{"compound": "cubic Ru6CoCu", "space_group": "Pm-3, cubic", "method": "LDA", "remark": "doubtful: it includes the strain energy of another functional's geometry", "formation enthalpy [eV atom⁻¹]": 0.47}
{"compound": "tetragonal PbGeAs2", "space_group": "I-42d, tetragonal", "system": "pressure: 1 GPa", "method": "PBEsol", "calculated energy band gap [eV]": 0.00}
{"compound": "hexagonal CsNbS2", "space_group": "P-6m2, hexagonal", "method": "PBEsol", "remark": "without LO-TO splitting", "ω_max(Γ) [1/cm]": 400}
{"compound": "delafossite AgScO2", "space_group": "R-3m, rhombohedral", "method": "mTASK", "electron effective mass [m₀]": 0.61}
{"compound": "trigonal Co2N", "space_group": "P-31m, trigonal", "method": "MACE-MPA-0 (machine-learned potential)", "total-energy difference E − E_Pnnm [meV/atom]": 28.25}
{"compound": "hexagonal BaMgAu", "space_group": "P-62m, hexagonal", "method": "r2SCAN", "remark": "doubtful: the cells may differ in a second way, such as a distortion that only some of them made, so their differences needn't come from the stated change", "D(E) averaged from about 0.2 eV below to about 0.2 eV above EF [states/eV per atom]": 0.731}
{"compound": "tetragonal Zr3In2Ga", "space_group": "P4/mmm, tetragonal", "system": "uniaxial strain ε = -2.25% along [100]", "method": "r2SCAN", "lattice constant c [Å]": 13.00, "density [g/cm^3]": 7.687, "avg. NN distance rNN [Å]": 2.984, "minimum distance from Ga to its nearest neighbors [Å]": 2.923, "largest Ga–ligand distance in the first coordination shell [Å]": 3.127, "strain averaged over the two transverse directions [%]": 0.612}
{"compound": "cubic FeCo2Pb", "space_group": "Fm-3m, cubic", "method": "BEEF-vdW", "D(E) averaged from about 0.2 eV below to about 0.2 eV above EF [states/eV per atom]": 1.035, "Fermi-surface average of vF [10⁵ m/s]": 2.100, "spin polarisation near the Fermi level [%]": -65.58, "Hill-averaged shear modulus GH [GPa]": 42.14, "VRH Young's modulus [GPa]": 113.9, "single-crystal elastic constant C11 [GPa]": 162.9}
{"compound": "orthorhombic CrV2CN2", "space_group": "Fmmm, orthorhombic", "system": "(001) plane strained biaxially by +1%, remaining dimensions unchanged", "method": "PBEsol+DMFT", "max. long-lived d moment (PM state) [Bohr magnetons]": 0.945, "largest unscreened (instantaneous) d-shell local moment [Bohr magnetons]": 2.085, "quasiparticle mass enhancement": 1.780}
{"compound": "orthorhombic Ga6AlAsSb6", "space_group": "Imm2, orthorhombic", "method": "PET-OMAD-S (machine-learned potential)", "elastic Debye temperature θD [K]": 249.8}
{"compound": "rhombohedral Ga4BN4As", "space_group": "R3m, rhombohedral", "system": "pressure: 2 GPa", "method": "rev-vdW-DF2", "calculated energy band gap [eV]": 0.00}
{"compound": "tetragonal Mg3Sn2ZnO6", "space_group": "P4mm, tetragonal", "system": "pressure: 3 GPa", "method": "HSE06+D3", "volume change [%]": -10.87}
{"compound": "orthorhombic Cd4Hg2SeSTe4", "space_group": "C222, orthorhombic", "system": "(001) biaxial strain, ε = +0.5%", "method": "CAM-B3LYP", "calculated minimum direct band gap [eV]": 3.120}
{"compound": "Hf3Co2Ni2Si5", "space_group": "Pmm2", "system": "at 4 GPa", "method": "vdW-DF3-opt1", "D(E) averaged from about 0.4 eV below to about 0.4 eV above EF [states/eV per atom]": 0.581}
{"compound": "tetradymite-type Bi2Te2Se", "system": "uniaxial strain ε = -1.5% along [1-100]", "lab value": "unstrained Bi2Te2Se (kawazulite, rhombohedral tetradymite-type, R-3m): band gap 0.3 eV (single crystal, 295 K, infrared reflectance with Kramers-Kronig analysis)", "method": "rVV10", "remark": "doubtful: the gap is so narrow that the bands may be crossed or inverted", "calculated minimum direct band gap [eV]": 0.108}
{"compound": "tetragonal VCuCd2", "space_group": "P4/mmm, tetragonal", "system": "cell parameters taken from VCuGa2", "method": "r2SCAN", "D(E) averaged from about 0.2 eV below to about 0.2 eV above EF [states/eV per atom]": 0.448, "Fermi-surface average of vF [10⁵ m/s]": 3.780, "spin polarisation near the Fermi level [%]": -63.70, "largest single-site spin moment (m_max) [Bohr magnetons]": 1.844}
{"compound": "monoclinic Cs2U2O7", "space_group": "C2/m, monoclinic", "method": "vdW-DF2", "volume per atom [Å^3/atom]": 21.3}
{"compound": "monoclinic C4H7BrINS2", "space_group": "Cc, monoclinic", "system": "pressure: 6 GPa", "method": "rVV10", "remark": "doubtful: the cell isn't fully relaxed", "frequency of the lowest Γ-point optical mode (negative values denote imaginary frequencies) [1/cm]": 52.40}
{"compound": "tetragonal MgZnHg2Te4", "space_group": "I-42m, tetragonal", "system": "(001) biaxial strain, ε = +1%", "method": "HSE06", "calculated energy band gap [eV]": 1.13}
{"compound": "cubic Fe", "space_group": "Fm-3m, cubic", "system": "uniaxial strain ε = +0.5% along [111]", "lab value": "unstrained Fe (fcc, Fm-3m): ordered moment 0.7 μB (for Fe, metastable fcc phase)", "method": "rMS-RPBEl", "remark": "doubtful", "largest single-site spin moment (m_max) [Bohr magnetons]": 2.660, "ΔE vs. the undeformed cell [meV/atom]": -8.113, "uniaxial stress σ (positive in tension) [GPa]": 2.692}
{"compound": "LiAg2TaSe4", "space_group": "P-42m", "method": "DD-r2SCANH", "calculated energy band gap [eV]": 2.80}
{"compound": "tetragonal MoRu5CoAl5", "space_group": "I-4m2, tetragonal", "method": "OFR2", "D(E) averaged from about 0.4 eV below to about 0.4 eV above EF [states/eV per atom]": 0.475}
{"compound": "β-tridymite SiO2", "space_group": "P63/mmc", "lab value": "volume 15.23 Å³/atom (diffraction)", "method": "MACE-MPA-0+D3(BJ) (machine-learned potential)", "volume per atom [Å^3/atom]": 17.2}
{"compound": "hexagonal Ir2Te", "space_group": "P63/mmc, hexagonal", "system": "cell parameters taken from Pt2Te", "method": "SevenNet-l3i5 (machine-learned potential)", "Hill-averaged shear modulus GH [GPa]": 35.26, "VRH Young's modulus [GPa]": 98.60, "single-crystal elastic constant C11 [GPa]": 196.9, "single-crystal elastic constant C12 [GPa]": 129.2, "single-crystal elastic constant C13 [GPa]": 146.7, "single-crystal elastic constant C33 [GPa]": 228.2}
{"compound": "Mn2Hf2CSi2", "space_group": "I4/mmm", "method": "r2SCAN", "remark": "doubtful", "formation enthalpy [eV atom⁻¹]": -0.56}
{"compound": "hexagonal close-packed Ta", "method": "HSE06", "D(E) averaged from about 0.2 eV below to about 0.2 eV above EF [states/eV per atom]": 1.020, "Fermi-surface average of vF [10⁵ m/s]": 5.990}
{"compound": "trigonal MgCd3Zn2S6", "space_group": "P3m1, trigonal", "system": "(11-20) biaxial strain, ε = -2%", "method": "revM06", "calculated energy band gap [eV]": 3.96}
{"compound": "orthorhombic Li2ZnGeSe4", "space_group": "Pmn21, orthorhombic", "lab value": "Li2ZnGeSe4 (Pc): volume 23.15 Å³/atom (296 K, diffraction)", "method": "PBEsol", "volume per atom [Å^3/atom]": 22.9}
{"compound": "rhombohedral MoAgCl6", "space_group": "R-3, rhombohedral", "system": "uniaxial strain ε = +2% along [1-100]", "method": "HISS", "magnetic moment per atom [μB/atom]": 0.12}
{"compound": "quadruple perovskite YCr4Cu3O12", "method": "r2SCAN", "remark": "doubtful", "volume per atom [Å^3/atom]": 9.5}
{"compound": "NaBBr4", "space_group": "Cmcm", "method": "r2SCAN", "density [g/cm^3]": 3.229, "avg. NN distance rNN [Å]": 2.187, "unit-cell edge length a [Å]": 9.734, "unit cell dimension b [Å]": 7.397, "lattice constant c [Å]": 10.10, "average distance from the Br site to its first coordination shell [Å]": 2.027}
{"compound": "Br", "space_group": "Cmce", "system": "at 2 GPa", "method": "r2SCAN+rVV10", "remark": "doubtful", "direction-averaged hole mass mh (harmonic mean) [m₀]": 2.314}